| Crystal | Space group | Case | Functional | Remark | Result | lab value |
|---|---|---|---|---|---|---|
| PtGa | P213 | (110) surface, 6.9 Å film | GGA-PBEsol | - | mean nearest-neighbour (NN) spacing 2.486 Å; slab thickness between the outermost nuclei 5.758 Å; shortest interatomic distance d_min 2.451 Å | - |
| defect stannite HgIn₂Te₄ | - | - | WC | - | V/N 34 Å³ per atom | HgIn2Te4 (I-4): volume 33.81 Å³/atom (diffraction) |
| YAl₃P₄ | Cm | - | GGA-PBE | - | average distance between P and its 2 nearest neighbours 2.410 Å | - |
| In4Te2SeS | Cm | sheet, 1 layer | PBE+D3(BJ) | doubtful | IP 5.2 eV | - |
| ScAlN₂ | P4/mmm | - | PET-OMAD-S+D3(BJ) (machine-learned potential) | - | isotropic shear modulus μ (Hill approximation) 193.1 GPa; isotropic Young's modulus in the Voigt–Reuss–Hill (VRH) scheme 449.7 GPa; ΔE_mix vs. Fm-3m ScN and Fm-3m AlN 193.3 meV atom⁻¹; ν (Hill average) 0.164; isotropic aggregate V_P 10.59 km/s; polycrystalline transverse sound velocity 6.708 km/s | - |
| B2 FeRh | - | - | r²SCAN | - | calculated E_g 0.0 eV | - |
| PtAuMg₆ | P-6m2 | - | GGA-PBE | - | DOS within ~0.4 eV of E_F 0.366 states/eV per atom; maximum zone-centre phonon frequency ω_max of the modelled cell 331.6 cm-1 | - |
| SiGe | Pnma | (001) facet, film thickness: 3.4 Å, termination: H | GGA-PBE | - | z_max − z_min of the non-H nuclei in the slab 1.099 Å; shortest distance between non-H atoms 2.367 Å | - |
| PbSi₂C₃ | Imm2 | (100) facet, 6.5 Å thick | PBE+D3 | - | IP 5.0 eV | - |
| Ni₂GaAs | Pmc2₁ | - | GGA-PBEsol | - | ΔH_f -0.4 eV/atom | - |
| HfZrTi6Si8 | Cmmm | - | GGA-PBEsol | - | ΔH_f -0.6 eV/atom | - |
| Bi₂Sb₂STe₅ | Pm | - | r²SCAN+D3(BJ) | - | directionally averaged hole effective mass (harmonic mean) 0.102 m_e | - |
| GaSe | - | Zn substituting for Ga in a sheet, 1 in 18 | PBEsol+D3(BJ) | doubtful | net μ_spin per cell 0.500 μB; highest spin magnetic moment among all atomic sites 0.093 μB | - |
| Ni₃In₂Bi₂ | C2/m | - | MACE-MPA-0 (machine-learned potential) | - | V/N 20 Å³ per atom | - |
| PNbS₄ | I-4 | Mo_{Nb}, 1/8 substitution | GGA-PBEsol | - | substitution energy E_sub 1.2 eV | - |
| CdZnSeTe | R3m | neutral Cd_{Zn}, pure-element reservoirs, 28-atom supercell | PET-OMat-S+D3(BJ) (machine-learned potential) | - | formation enthalpy 0.2 eV | - |
| MoCo₃ | Pm-3m | (111) facet, 8.2 Å thick | EAM (force field) | - | specific surface energy 1.7 J m⁻² | - |
| cubic Laves phase HfV₂ | - | W_{V}, 1/16 substitution | AM05 | doubtful | DOS within ~0.4 eV of E_F 1.763 states/eV per atom | - |
| MnP-type IrSi | - | - | LDA | - | DOS within ~0.2 eV of E_F 0.401 states/eV per atom | - |
| rock-salt NaBr | Fm-3m | (110) facet, 10.5 Å thick | HSE | - | calculated lowest direct bandgap 4.806 eV | bulk NaBr (Fm-3m): band gap 7.4 eV |
| MgZnO₂ | P3m1 | (11-20) facet, 8.2 Å thick | GGA-PBEsol | - | mean nearest-neighbour (NN) spacing 1.925 Å; slab thickness between the outermost nuclei 6.580 Å; shortest interatomic distance d_min 1.868 Å | - |
| montroydite (HgO) | - | neutral Hgᵢ, 32-atom cell, Hg-rich growth conditions | r²SCAN+D3(BJ) | - | formation enthalpy 2.6 eV | - |
| PbSnSe₂ | R-3m | (11-20) facet, 8.5 Å thick | MACE-MPA-0 (machine-learned potential) | - | specific surface energy 0.2 J m⁻² | - |
| In₄Sb₃As | P-43m | Pb_{In}, 1/16 substitution | PBE+rVV10L | doubtful: it includes the strain energy of another functional's geometry | substitution energy E_sub 0.7 eV | - |
| BaCdSbF | P4/nmm | - | GGA-PBE | - | ΔH_f -1.8 eV/atom | - |
| NbAs | I4₁md | (110) facet, 7.3 Å thick | MACE-MPA-0 (machine-learned potential) | - | specific surface energy 1.7 J m⁻² | - |
| Be₃ZnS₂Te₂ | R3m | - | r²SCAN | - | m_e* 0.40 m_e | - |
| Ta₃WGe₄Si₄ | Cm | - | r²SCAN | - | average distance between W and its 10 nearest neighbours 2.679 Å; average distance between Ta and its 10 nearest neighbours 2.726 Å | - |
| Sr₂HfSnO₆ | C2/m | Al_{Sn}, 1/4 substitution | GGA-PBEsol | - | substitution energy E_sub -1.2 eV | - |
| Sc₃InN₄ | R-3m | neutral Vac_{In}, 32 atoms/cell | r²SCAN | doubtful | net μ_spin per cell 0.406 μB; highest spin magnetic moment among all atomic sites 0.050 μB | - |
| A15 Nb3Ge | Pm-3n | neutral Ge vacancy, 32-atom cell | GGA-PBE | - | avg. 1NN radial relaxation around the defect (+ outward, − inward) 0.023 Å; maximum host-atom displacement 0.025 Å | - |
| perovskite KNiF₃ | - | neutral Vac_{Ni}, 40 atoms/cell | HSEsol | - | calculated widest gap in the density of states around E_F 2.716 eV; calculated E_gap (HOMO-LUMO) 0.000 eV; net μ_spin per cell 0.000 μB; highest spin magnetic moment among all atomic sites 1.745 μB | undoped KNiF3 (cubic perovskite, Pm-3m): band gap 6.2 eV (approximate value) |